Computed values

Formula, Space group, Case, Theory, Remark, Result, experiment
tungsten germanide (W2Ge3), I4/mmm, -, PET-OMat-S (machine-learned potential), -, lowest Γ-point phonon frequency excluding acoustic modes (imaginary reported as negative) 76.77 cm-1, -
hafnium niobium nitride (Hf2NbN2), R3m, -, DFT (PBEsol), -, electron-phonon resistivity at 300 K 72.2 uOhm cm, -
barium hafnium sulfide (Ba2HfS4), I4/mmm, -0.75% isotropic strain within the (001) plane, DFT (PBEsol), doubtful, ε(0) 37.7, -
PbSi5C6, P31m, -, GW (G0W0@r²SCAN), -, calculated electronic band gap 2.80 eV, -
YAsTe, P4/nmm, -, DFT (r2SCAN), -, E_form -1.33 eV atom⁻¹, -
lithium barium titanium oxide (Li2BaTiO4), I-42m, +0.75% uniaxial deformation along [001], DFT (r2SCAN), without LO-TO splitting, highest phonon wavenumber at q = 0 (without LO–TO splitting) 726 cm-1, -
NbTaAsP, Pmm2, -, WC, -, mean density of states in a window of roughly ±0.2 eV centred on E_F 0.095 states/eV per atom, -
magnesium tin oxide (MgSnO2), I4mm, +0.5% isotropic strain within the (100) plane, HSE06+BSE, -, refractive index at 589 nm including excitonic effects 2.344, -
Cu3In4, R-3m, -, rev-vdW-DF2, -, mean density of states in a window of roughly ±0.2 eV centred on E_F 0.332 states/eV per atom, -
lithium rhodium fluoride (LiRhF4), Cmmm, -, hybrid DFT (HSE06), -, calculated electronic band gap 3.65 eV, -
lanthanum yttrium indium sulfide (LaYIn2S6), Pmn21, -, PET-OMat-S (machine-learned potential), doubtful: the cell and its end members may not have kept one structure, mixing energy relative to YInS3 and LaInS3 in the Pnma structure 1.877 meV per atom, -
W2Cr3Fe intermetallic, Amm2, -, DFT (r2SCAN), -, mean density of states in a window of roughly ±0.2 eV centred on E_F 0.716 states/eV per atom; spin polarisation in the vicinity of the Fermi level 28.72 %; largest on-site spin moment 2.396 μB, -
HfTiMoCu intermetallic, F-43m, -, DFT (r2SCAN), -, cell volume per atom 16.2 Å³ per atom, -
TaPd2 intermetallic, Cmcm, -0.8% isotropic strain within the (001) plane, DFT (PBEsol), -, cell volume per atom 15.4 Å³ per atom, unstrained TaPd2 (Immm): volume = 15.36 Å³/atom (diffraction)
Y2ScAlN4, Pmmm, -, WC, -, direction-averaged hole mass m_h (harmonic mean) 0.312 m₀, -
yttrium sulfide (Y3S2), R-3m, -, hybrid DFT (HSE06), without LO-TO splitting, highest phonon wavenumber at q = 0 (without LO–TO splitting) 296 cm-1, -
Si5C3Ge2, Imm2, -, SevenNet-l3i5 (machine-learned potential), -, cell volume per atom 13.9 Å³ per atom, -
ZnBe2Se2Te, I-4m2, -, DFT (r2SCAN), -, lowest Γ-point phonon frequency excluding acoustic modes (imaginary reported as negative) 84.30 cm-1, -
PbGeSi3, R3m, -, DFT (r2SCAN), -, ρ_calc 5.009 g/cc; average distance from each atom to its closest neighbor 2.427 Å; lattice parameter a 4.070 Å; unit-cell parameter c 50.47 Å; mean Pb-site bond distance (CN = 4) 2.618 Å, -
ScBa2O3F, P4/nmm, -0.8% uniaxial deformation along [001], HSEsol, -, cell volume per atom 16.1 Å³ per atom, -
Si2GeSn, P3m1, -, vdW-DF-cx, -, mean density of states in a window of roughly ±0.2 eV centred on E_F 0.037 states/eV per atom, -
Co2AlNi2 intermetallic, C2/m, -, EAM (force field), -, bulk modulus B_0 130 GPa, -
Nb2IrCo5, Amm2, -, DFT (PBEsol), -, cell volume per atom 12.2 Å³ per atom, -
LaNiCu2 intermetallic, R-3m, -, WC, -, cell volume per atom 17.5 Å³ per atom, -
zincblende mercury selenide, F-43m, "+2% (110) biaxial strain, out-of-plane dimension fixed", Stillinger-Weber (force field), without LO-TO splitting, highest phonon wavenumber at q = 0 (without LO–TO splitting) 209 cm-1, unstrained HgSe (F-43m): highest zone-centre phonon = 132 cm⁻¹ (far-infrared reflectivity)
SiN2, Pa-3, +2% uniaxial strain along [111], DFT-LDA, -, strain energy 7.302 meV per atom; tension-positive uniaxial stress 16.53 GPa, -
HgSnSrO2Cl2, Cm, -, DFT (r2SCAN), -, cell volume per atom 21.6 Å³ per atom, -
calcium manganese iodide (Ca2MnI6), P-31m, -, DFT (r2SCAN), doubtful: it includes the strain energy of another functional's geometry, E_form -1.66 eV atom⁻¹, -
Sc2IrCo intermetallic, Fm-3m, -, DFT-LDA, -, mean density of states in a window of roughly ±0.2 eV centred on E_F 0.403 states/eV per atom; average Fermi velocity 3.909 10⁵ m/s; largest on-site spin moment 0.000 μB; spin polarisation in the vicinity of the Fermi level 16.71 %, -
Al7As2Sb5, R3m, -2% uniaxial strain along [11-20], DFT (PBEsol), -, lowest Γ-point phonon frequency excluding acoustic modes (imaginary reported as negative) 29.95 cm-1, -
SnHgCu2TeSe3, Cm, -, MACE-MPA-0 (machine-learned potential), -, E_form -0.26 eV atom⁻¹, -
yttrium nickel arsenide (YNiAs), P63/mmc, -, DFT (PBEsol), -, cell volume per atom 17.7 Å³ per atom, -